{"compound": "Pd2SiS6", "space_group": "C2/m, #12", "method": "LDA", "remark": "doubtful", "electron effective mass m* [m₀]": 0.75}
{"compound": "Mn3CdO4", "space_group": "Pmmm, #47", "method": "r²SCAN", "remark": "not the ground state", "V/N [A^3/atom]": 11.6}
{"compound": "LuTaS4", "space_group": "P2/m, #10", "method": "r²SCAN+D3(BJ)", "density [g cm⁻³]": 6.048, "average nearest-neighbour interatomic distance [Å]": 2.476, "unit-cell parameter a [Å]": 5.779, "length of lattice vector b [Å]": 3.604, "lattice parameter c [Å]": 6.384, "conventional-cell β [deg]": 90.46}
{"compound": "InGa3PSb3", "space_group": "Amm2, #38", "system": "under biaxial strain of -3% in the (100) plane", "method": "HSE06", "calculated min. direct gap [eV]": 0.502, "median optical transition energy E_med [eV]": 4.070}
{"compound": "MgMnCuPt", "space_group": "F-43m", "method": "rMS-RPBEl", "remark": "not the ground state", "magnetic moment per atom [μ_B/atom]": 1.07}
{"compound": "C4H5BrClN3", "space_group": "P-1, #2", "system": "pressurized to 0.5 GPa", "method": "HSE06+D3(BJ)", "calculated min. direct gap [eV]": 3.403}
{"compound": "IrIn2BiO8", "space_group": "Cmmm, #65", "method": "TM", "mean density of states in a window of roughly ±0.4 eV centred on EF [states/eV per atom]": 0.180, "spin polarisation in the vicinity of the Fermi level [%]": 25.24, "largest local spin magnetic moment μ_spin [μ_B]": 1.048}
{"compound": "Zr2MnIr2CuAl2", "space_group": "Fmm2, #42", "system": "under biaxial strain of +1.5% in the (100) plane", "method": "r²SCAN", "longest Ir bond length in the first coordination shell [Å]": 3.242, "ε⊥ (normal to the (100) plane) [%]": -1.228}
{"compound": "YAgSn2S4", "space_group": "P2/m", "method": "LAK", "remark": "doubtful: it includes the strain energy of another functional's geometry", "enthalpy of formation [eV atom⁻¹]": -0.92}
{"compound": "ZrSiO4", "space_group": "R-3m", "method": "r²SCANh", "calculated min. direct gap [eV]": 2.728}
{"compound": "Mn4FePd3", "space_group": "Pmmm", "system": "on the lattice of Mn4FeNi3", "method": "PBEsol", "average nearest-neighbour interatomic distance [Å]": 2.421, "mean first-shell distance at the Pd site [Å]": 2.561}
{"compound": "Sc5Pt4Si", "space_group": "P4/mmm", "method": "PET-OMat-S (machine-learned potential)", "bulk modulus B0 [GPa]": 124}
{"compound": "YGaBr6", "space_group": "Fm-3m, #225", "method": "LDA", "remark": "doubtful", "orientationally averaged effective hole mass (harmonic average) [m₀]": 1.211}
{"compound": "SnGe3S2Te2", "space_group": "R-3m", "method": "SCAN+rVV10", "remark": "doubtful: it includes the strain energy of another functional's geometry", "enthalpy of formation [eV atom⁻¹]": -0.17}
{"compound": "ScAuSnS3", "space_group": "Cmcm, #63", "method": "vdW-DF2", "calculated band gap [eV]": 0.63}
{"compound": "Co2P2O7", "space_group": "P21/c", "method": "PBEsol", "V/N [A^3/atom]": 10.6, "experiment": "volume = 10.95 Å³/atom (diffraction)"}
{"compound": "B2 iron monoaluminide", "system": "uniaxial [110] strain of +2%", "method": "PBEsol", "calculated band gap [eV]": 0.00, "experiment": "unstrained FeAl (Pm-3m): band gap = 0 eV (metallic, no gap)"}
{"compound": "Ag7AuIn2Sb", "space_group": "Cm, #8", "method": "rMS-RPBEl", "remark": "doubtful: it includes the strain energy of another functional's geometry", "enthalpy of formation [eV atom⁻¹]": -0.05}
{"compound": "4H-ZnS", "space_group": "P63mc", "system": "-1% uniaxial strain along [0001]", "method": "Stillinger-Weber (force field)", "E_strained − E_unstrained [meV per atom]": 0.407, "tension-positive uniaxial stress [GPa]": -0.675}
{"compound": "beta-O", "space_group": "R-3m", "system": "-2% biaxial strain in the (0001) plane", "method": "HSEsol", "largest local spin magnetic moment μ_spin [μ_B]": 0.830}
{"compound": "Pd5AuSn3", "space_group": "P63/mcm, #193", "method": "PBEsol", "enthalpy of formation [eV atom⁻¹]": -0.50}
{"compound": "Ga6AlN3Sb4", "space_group": "Imm2, #44", "system": "at the lattice parameters of Ga6AlN3As4", "method": "r²SCAN", "average nearest-neighbour interatomic distance [Å]": 2.188, "mean distance d_avg of the 4 nearest atoms from the Sb site [Å]": 2.459}
{"compound": "AuPdNiGa", "space_group": "Pmmm, #47", "method": "r²SCAN", "mean density of states in a window of roughly ±0.2 eV centred on EF [states/eV per atom]": 0.355, "average Fermi velocity [10⁵ m/s]": 2.618}
{"compound": "In4CuO7", "space_group": "C2/m, #12", "system": "pressurized to 4 GPa", "method": "HSE12s", "mean density of states in a window of roughly ±0.4 eV centred on EF [states/eV per atom]": 0.065}